First-principles data

At the r2SCAN level, orthorhombic aluminum tetraoxycarbide [Cmc2_1] (+1% uniaxial strain along [100]) shows a theoretical bandgap energy of 4.33 eV.

According to HSE06, PbSiN2 [I-42d] has a theoretical bandgap energy of 1.01 eV.

At the rMS-RPBEl level, Cr2TiTa2C5 [R3m] shows a theoretical bandgap energy of 0.00 eV.

At the HSE06 level, cubic H6 Mg2 Ru1 [Fm-3m] (at 6 GPa) shows a theoretical bandgap energy of 4.57 eV.

At the HSE06 level, tetragonal Al3 In2 N7 Sc2 [I4/mmm] (+0.75% biaxial strain in the (001) plane) shows a theoretical bandgap energy of 1.76 eV.

According to HSE06, FeSbO4 [I41/a] (at 6 GPa) has a theoretical bandgap energy of 2.90 eV.

At the PBEsol level, tetragonal As5 Ta4 [I4/m] shows a theoretical bandgap energy of 0.00 eV.

According to rVV10, triclinic C3H5N9 [P-1] (+1.5% biaxial strain in the (001) plane) has a theoretical bandgap energy of 3.05 eV.

According to evGW0@PBEsol, beta-InSe [P63/mmc] (at 2 GPa) has a theoretical bandgap energy of 1.23 eV. As measured, InSe (P63/mmc) at ambient pressure has a band gap of 1.28 eV.

According to LDA, tetragonal Cr3 V5 [P4/mmm] (+2% uniaxial strain along [110], other dimensions held) has a theoretical bandgap energy of 0.00 eV.

At the HSE06 level, hexagonal Be2 Hf1 [P6/mmm] (+0.75% uniaxial strain along [11-20]) shows a theoretical bandgap energy of 0.00 eV.

At the mTASK level, orthorhombic oxygen difluoride [Pnma] (at 4 GPa) shows a theoretical bandgap energy of 4.15 eV.

At the HSE06 level, orthorhombic Mg1 Pt4 Sc1 Si2 [Amm2] shows a theoretical bandgap energy of 0.00 eV.

At the HSE06+D3 level, Bi2OS2 [P4/nmm] (at 4 GPa) shows a theoretical bandgap energy of 1.18 eV. In the lab, Bi2OS2 (P4/nmm) shows an optical gap of 0.99 eV (from a Tauc plot that assumes a direct transition, at an unstated temperature, by diffuse reflectance, on a powder).

At the HSE06 level, tetragonal Cd4 Mg1 O5 [I4/m] (-1% uniaxial strain along [100]) shows a theoretical bandgap energy of 1.30 eV.

At the rVV10 level, CBrN [P4/nmm] shows a theoretical bandgap energy of 4.45 eV.

At the r2SCAN level, hexagonal Ge1 Pt2 [P6_3/mmc] (on the lattice of Ni2Ge) shows a theoretical bandgap energy of 0.00 eV.

According to HSE06, cubic Li1 Os1 Sn1 V1 [F-43m] (on the lattice of LiNbOsSn) has a theoretical bandgap energy of 0.80 eV.

According to rVV10, tetragonal Ba1 Ca1 Pb1 [P4/nmm] (remark: doubtful: the gap is so narrow that the bands may be crossed or inverted) has a theoretical bandgap energy of 0.11 eV.

According to HSE06+D3(BJ), monoclinic tetracyanoethylene [P2_1/c] has a theoretical bandgap energy of 3.22 eV.

At the r2SCAN level, trigonal S6 Sn1 Ta1 Ti1 [P3m1] (+1% uniaxial strain along [11-20], other dimensions held) shows a theoretical bandgap energy of 0.00 eV.

At the r2SCAN0 level, KNbO3 [P4mm] (+1.8% shear strain between [110] and [001]) shows a theoretical bandgap energy of 4.39 eV.

According to rVV10, orthorhombic carbon dioxide [Pnma] has a theoretical bandgap energy of 6.24 eV.

At the HISS level, TaZr2Ru4Ge2Si2 [Immm] shows a theoretical bandgap energy of 0.00 eV.

At the HSE06 level, MnFe3B4 [Pmm2] shows a theoretical bandgap energy of 0.00 eV.

According to PBEsol+SOC, orthorhombic In2 Pu1 [Cmmm] (+2.25% biaxial strain in the (100) plane) (remark: not the ground state) has a theoretical bandgap energy of 0.00 eV.

At the r2SCAN+D3(BJ) level, Ga7AlTe3Se5 [P3m1] (+1.5% biaxial strain in the (0001) plane) shows a theoretical bandgap energy of 0.69 eV.

At the r2SCAN level, orthorhombic chromium diboride [Cmmm] (spins parallel) shows a theoretical bandgap energy of 0.00 eV. When CrB2 (P6/mmm) is measured, the band gap is 0 eV (a metal, no gap).

According to GLLB-SC, C6Al2Cl10N2S4 [P-1] (at 1 GPa) has a theoretical bandgap energy of 1.45 eV.

At the HSE12s level, monoclinic Nb1 W5 [C2/m] shows a theoretical bandgap energy of 0.00 eV.

According to MS1, SnGePb4 [P-3m1] has a theoretical bandgap energy of 0.00 eV.

At the PBEsol level, orthorhombic Au1 In1 Ni4 [Cmmm] shows a theoretical bandgap energy of 0.00 eV.